Computed values

Crystal; Space group; System; Method; Volume [Å³/atom]; measured
iron copper silicide Fe3CuSi4; R3; -; r2SCAN; 11.1; -
intermetallic Nb2Ta4Mo3; P-3m1; -; SevenNet-0 (machine-learned potential); 17.4; -
B2 MgLa; Pm-3m; -; MS-B86bl; 31.4; volume 31.17 Å³/atom (diffraction)
SbSc3Se6; P21/m; -; PET-OMat-S+D3(BJ) (machine-learned potential); 23.1; -
CoPt2Pd2; I4/mmm; -; MACE-MPA-0 (machine-learned potential); 14.7; -
intermetallic RhCu7; Fm-3m; +1% (001) biaxial strain; PET-MAD-S 1.6 (machine-learned potential); 11.9; -
Al3NiPt; P3m1; -; LDA; 14.5; -
Sc3SbIn2F14; Imm2; at p = 5 GPa; r2SCAN; 14.3; -
TiWCSi; R3m; -; r2SCAN; 13.1; -
barium bismuth sulfide Ba2Bi2S7; Imma; -; MACE-MPA-0 (machine-learned potential); 29.0; -
niobium titanium carbide Nb4TiC3; P63/mmc; at p = 4 GPa; PET-MAD-S 1.6 (machine-learned potential); 13.1; -
tantalum carbide TaC; P63/mmc; -; PET-OMAD-S (machine-learned potential); 12.9; TaC (Fm-3m): volume 11.04 Å³/atom (diffraction)